At the HISS level, HfFeIrAl [F-43m] shows a computed smallest valence-to-conduction band gap at the same k-point of 2.100 eV and a hole conductivity effective mass (directional harmonic mean) of 0.329 m_e.

At the HSEsol level, GeSn$_{2}$S$_{5}$Se [P3m1] shows a computed smallest valence-to-conduction band gap at the same k-point of 1.452 eV.

At the CAM-B3LYP level, AgIrS$_{2}$ [R-3m] shows a computed smallest valence-to-conduction band gap at the same k-point of 4.284 eV.

At the r²SCAN+D3(BJ)-ATM level, Li$_{4}$H$_{2}$O$_{2}$BrCl [Pm] shows a computed smallest valence-to-conduction band gap at the same k-point of 4.623 eV.

At the PBEsol level, MgZn3O4 [P-43m] (at 6 GPa) shows a computed smallest valence-to-conduction band gap at the same k-point of 1.334 eV. As measured, MgZn3O4 (alloy, P63mc) has a band gap of 3.83 eV (film, optical absorption).

According to vdW-DF3-opt2, AgPS$_{3}$ [Immm] has a computed smallest valence-to-conduction band gap at the same k-point of 0.756 eV.

At the B1WC level, Ga$_{3}$AlPSb$_{3}$ [Cm] shows a computed smallest valence-to-conduction band gap at the same k-point of 0.808 eV.

At the vdW-DF2 level, SbSBr [C2/m] (at p = 2 GPa) shows a computed smallest valence-to-conduction band gap at the same k-point of 1.447 eV. As measured, SbSBr (SbSI type, Pnma) at ambient pressure has a band gap of 2.22 eV.